First-principles data

formula, space group, system, lab value, theory, result
Hg5STe5Zn, P3m1, -, -, DFT (r2SCAN), lattice constant a 4.511 Å; lattice constant c 22.27 Å; density 7.354 g/cm³; mean distance to the nearest neighbour 2.728 Å
CuInTe2, Pmn2_1, "(001) biaxial strain, ε = -3%", unstrained CuInTe2 (I-42d): volume 29.33 Å³/atom (diffraction), hybrid DFT (HSE06), volume 29.9 Å³/atom
Cd3Se3Te2Zn2, Cm, -, -, evGW0@r2SCAN, theoretical band gap 1.57 eV
Al2GaHf2W, C2/m, sheared by +2.25% between the [001] and [010] axes, -, hybrid DFT (HSE06), theoretical band gap 0.00 eV